trigonal C3N3NbSi5 in P3m1 / r²SCAN / theoretical band gap 0.00 eV
hexagonal Al2SSe in P-6m2, +1.6% (0001) biaxial strain / PBE+D3(BJ) / lattice constant a 3.694 Å / lattice constant c 15.89 Å / density 2.917 g/cm³ / mean distance to the nearest neighbour 2.398 Å / shortest distance from Al to its first shell of neighbours 2.354 Å / longest distance from Al to its first shell of neighbours 2.568 Å
rhombohedral Al2LuO6Y in R3 / MACE-MPA-0 (machine-learned potential) / lowest optical phonon at the zone centre (negative if imaginary) 83.84 cm⁻¹
MnNi2Sb in P42/mmc / LDA (remark: not the ground state) / net moment 1.00 μB per atom [experimental value: MnNi2Sb (Fm-3m): saturation moment per atom 0.805 μB (low-temperature magnetization)]
MoWTe3S, sheet / rev-vdW-DF2 / ionization potential 4.90 eV
cubic trimanganese tetroxide / LDA+U / density of states within about 0.4 eV of the Fermi level 0.483 states/eV per atom / spin polarisation near the Fermi level 99.50 % / largest spin moment on one atom 4.334 μB [experimental value: Mn3O4 (hausmannite, I41/amd): ordered moment 3.78 μB (for Mn, 29 K, tetrahedral A site)]
Sb4S3Te3 in C2/m, at 2 GPa / PBE+D3(BJ) / lattice constant a 19.69 Å / lattice constant b 4.027 Å / lattice constant c 6.810 Å / density 5.960 g/cm³ / mean distance to the nearest neighbour 2.757 Å / shortest distance from Sb to its first shell of neighbours 2.595 Å
monoclinic GeO6Si2 in C2, uniaxially strained by -1.2% along [001] / rigid-ion Morse (force field) / volume 13.6 Å³ per atom